cristobalite-type AlO4P (I-4), -2% biaxial strain parallel to (001) by DFT (r2SCAN) -> average volume per atom 15.0 Å3/atom; vs experiment: unstrained AlO4P (P3121): volume = 12.86 Å³/atom (diffraction)
lutetium hafnium germanide LuHfGe4 (Pm) by SCAN+rVV10 (remark: doubtful: the cell isn't fully relaxed) -> average volume per atom 18.1 Å3/atom